DFT results

Experimentally, CaWO4 (I41/a) has a volume of 13.03 Å³/atom (diffraction).
Q: What does r2SCAN, at 300 K with vibrations give for scheelite calcium tungstate?
A: The volume at 300 K with vibrations by r2SCAN is 13.18 Å³ per atom.

Q: What does DFT-r2SCAN give for the Ho-Mg-Rh-Ga compound Ho3Mg3RhGa2 (space group P-62m)?
A: The volume is 21.6 Å³/atom.

Task: estimate the DFT-r2SCAN result for the Li-Fe-Pt compound LiFePt2 (space group P4/mmm).
Answer: formation energy -0.44 eV/atom

Task: estimate the DFT-r2SCAN result for the Li-Yb-Sn compound LiYbSn (space group P-6m2).
Answer: density 6.95 g/cm³, energy above competing phases -45 meV/atom, cohesive energy 2.95 eV/atom and states at Fermi level 1.34 per eV per atom

Task: estimate the r2SCAN+U result for the cesium iron gold oxide CsFe2AuO5 (space group Pmma).
Answer: formation energy -1.26 eV/atom

Task: estimate the DFT-r2SCAN result for the Ta-Co-Os-Ir compound Ta2CoOsIr4 (space group P4/mmm).
Answer: net magnetic moment 0.00 μB/atom

Q: What does DFT-r2SCAN give for the lithium manganese fluoride LiMnF4 (space group I41md)?
A: The density is 3.44 g/cm³ and the cohesive energy is 4.36 eV/atom.

Task: estimate the r2SCAN+rVV10 result for Li5BiI2 (space group P3m1).
Answer: density 3.99 g/cm³ and cohesive energy 2.63 eV/atom

Task: estimate the r2SCAN+rVV10 result for Sb2AsTe2 (space group C2/m).
Answer: volume 30.6 Å³/atom

Q: What does DFT-r2SCAN give for Fe2NaAsN (space group Cmcm)?
A: The net magnetic moment is 0.00 μB/atom.

Task: estimate the DFT-r2SCAN result for the bismuth aluminum oxide BiAlO4 (space group I41md).
Answer: formation energy -1.84 eV/atom

Task: estimate the DFT-r2SCAN result for Pa2TcCu (space group Fm-3m).
Answer: volume 19.9 Å³/atom

Q: What does DFT-PBE give for the Pd-Au-Zn compound PdAuZn2 (space group I4/mmm)?
A: The density is 11.81 g/cm³, the energy above competing phases is 11 meV/atom, the cohesive energy is 2.62 eV/atom and the states at Fermi level is 0.34 per eV per atom.

Task: estimate the DFT-r2SCAN result for the cobalt technetium oxide CoTcO4 (space group I41md).
Answer: formation energy -1.45 eV/atom

Task: estimate the DFT-r2SCAN result for Mn9Be4Al3 (space group I4/mmm).
Answer: volume 12.1 Å³/atom

Task: estimate the DFT-r2SCAN result for BeNaSiF7 (space group R3).
Answer: density 1.65 g/cm³ and cohesive energy 4.81 eV/atom